full-Heusler Fe2TiGe (Fm-3m, No. 225) was studied in r2SCAN (remark: without LO-TO splitting), where its ω_max(Γ) equals 306 cm^-1.
Within r2SCAN, Pt3S8 (R-3, No. 148) is found to have a ΔE_f of -0.21 eV atom⁻¹.
In4Se5S (Pm, No. 6) was studied in PET-MAD-S 1.6 (machine-learned potential) (remark: without LO-TO splitting), where its ω_max(Γ) equals 334 cm^-1.
Within MACE-MPA-0 (machine-learned potential), In3Al3Fe4Mn2 (I4/mmm, No. 139) is found to have a cell volume per atom of 14.7 Å³/atom.
cubic Hf3N4 (+3% uniaxial strain along [110]) was studied in PET-MAD-S 1.6 (machine-learned potential), where its cell volume per atom equals 10.9 Å³/atom. In experiments on unstrained Hf3N4 (I-43d), the volume is 10.75 Å³/atom (diffraction).
Within BEEF-vdW, Hf2N (P-3m1, No. 164) is found to have a ΔE_f of -1.19 eV atom⁻¹.
PbIn2Br6 (R3, No. 146) was studied in PBEsol, where its elastic tensor component C13 equals 7.25 GPa, its elastic tensor component C33 equals 17.29 GPa, its elastic tensor component C44 equals 6.61 GPa, its Hill-averaged Poisson ratio equals 0.329, its v_L (polycrystal) equals 1.746 km/s and its polycrystalline shear wave velocity equals 0.882 km/s.
Within PBEsol, WHf2C3 (P-3m1, No. 164) is found to have a softest optical mode frequency at q = 0 (negative if unstable) of 93.30 cm^-1.
Within PBEsol, Sn3CdRh2 (Fmmm, No. 69) is found to have a DOS within ~0.2 eV of E_F of 0.600 states/eV per atom, a VRH shear modulus G of 36.39 GPa, an isotropic Young's modulus in the Voigt–Reuss–Hill (VRH) scheme of 97.74 GPa, a Hill-averaged Poisson ratio of 0.343, a v_L (polycrystal) of 4.127 km/s and a polycrystalline shear wave velocity of 2.018 km/s.
Within vdW-DF2, AlScCO (P63mc, No. 186) is found to have a cell volume per atom of 12.2 Å³/atom. Measurements on AlScCO (R-3m) find a volume of 11.55 Å³/atom (293 K, diffraction).
Within DD-RSH-CAM, NaO2Cl (C2/c, No. 15) is found to have a theoretical minimum direct energy gap of 7.270 eV.
Within mBEEF, Sr2ZnGa3 (Pmm2) (remark: doubtful: it includes the strain energy of another functional's geometry) is found to have a ΔE_f of -0.45 eV atom⁻¹.